DFT results

formula, space group, system, theory, calculated E_gap [eV], lab value
L1₀-ordered AuAg, -, "ε_[100] = +3%, uniaxial", GGA-PBE, 0.0, -
SnPbO3, Amm2, "biaxial ε_∥ = -3.6%, (001) plane", DFT-LDA, 1.7, "unstrained SnPbO3 (Fd-3m): band gap 2.8 eV (powder, UV-vis diffuse reflectance)"
LiMnRhO4, Imma, "ε_[100] = +2%, uniaxial", r²SCAN, 0.7, -
In3GaP4, Pmm2, "biaxial ε_∥ = -1.5%, (001) plane", HSE06@PBE, 1.6, "In0.75Ga0.25P (P63mc): band gap 1.6 eV (nanostructure, 10 K, photoluminescence assigned to band-to-band emission)"